As measured, unstrained CaPd5 (P6/mmm) has a volume of 16.15 Å³/atom (diffraction). Within DFT-PBE, CaPd5 [P6/mmm] (-0.8% biaxial strain in the (0001) plane) is found to have a cell volume per atom of 18.5 Å³/atom. PtCoMo6 [No. 200] was studied in DFT-PBEsol, where its cell volume per atom equals 14.7 Å³/atom. Measurements on AgCl (Fm-3m) find a volume of 21.33 Å³/atom (diffraction). Within GFN1-xTB (tight binding), AgCl [No. 186] is found to have a cell volume per atom of 27.7 Å³/atom. Within DFT-PBEsol, Nb2CN [No. 156] (uniaxial strain ε = +1.2% along [1-100]) is found to have a cell volume per atom of 13.4 Å³/atom.